Calculated properties

Q: What does r2SCAN meta-GGA give for RhCu₂Au [P4/mmm]?
A: The mean atomic volume is 13.7 Å^3/atom.

Task: estimate the r2SCAN meta-GGA result for PdSc₃O₆ [R-3].
Answer: mean atomic volume 11.9 Å^3/atom

Q: What does r2SCAN meta-GGA give for Li₂Te₂O₅ [Pccn]?
A: The mean atomic volume is 14.4 Å^3/atom.
Experiment gives Li2Te2O5 (Pccn) a volume of 14.24 Å³/atom (diffraction).

Task: estimate the r2SCAN meta-GGA result for FeRuIr4 [Pmmm].
Answer: mean atomic volume 13.8 Å^3/atom

Task: estimate the r2SCAN meta-GGA result for Sr2Pt4Ga3Sn [P-4m2].
Answer: mean atomic volume 20.6 Å^3/atom

Task: estimate the r2SCAN meta-GGA result for CuPdAsSe2 [Cmc21].
Answer: mean atomic volume 19.6 Å^3/atom

Task: estimate the r²SCAN+rVV10 result for MgScGaCl₆ [P-31c].
Answer: mean atomic volume 25.6 Å^3/atom

Q: What does r²SCAN+rVV10 give for C16H30Si2 [P-1]?
A: The mean atomic volume is 8.9 Å^3/atom.
In experiments on it, the volume is 9.78 Å³/atom (178 K, diffraction).

Q: What does r2SCAN meta-GGA give for MnPt₇Sb₂ [I4/mmm]?
A: The mean atomic volume is 17.6 Å^3/atom.

Task: estimate the r²SCAN+rVV10 result for CuMnTe₄ [P2/m].
Answer: mean atomic volume 26.1 Å^3/atom

Task: estimate the r2SCAN meta-GGA result for ScHf₂Ti₃ [P-62m].
Answer: mean atomic volume 20.1 Å^3/atom

Task: estimate the r2SCAN meta-GGA result for Tb₂RhSi₃ [P6₃/mmc].
Answer: mean atomic volume 19.1 Å^3/atom

Q: What does r2SCAN meta-GGA give for Na₄Au₂BiAs [Amm2]?
A: The mean atomic volume is 24.6 Å^3/atom.

Q: What does r2SCAN meta-GGA give for CaOsO₄ [Cmcm]?
A: The mean atomic volume is 13.0 Å^3/atom.

Q: What does r2SCAN meta-GGA give for Tb₂Fe₁₂P₇ [Pm]?
A: The mean atomic volume is 12.9 Å^3/atom.

Task: estimate the r²SCAN+rVV10 result for C₂₄H₈ [Cmc2₁].
Answer: mean atomic volume 12.4 Å^3/atom
In experiments on C24H8 (Cmc21), the volume is 12.82 Å³/atom (156 K, diffraction).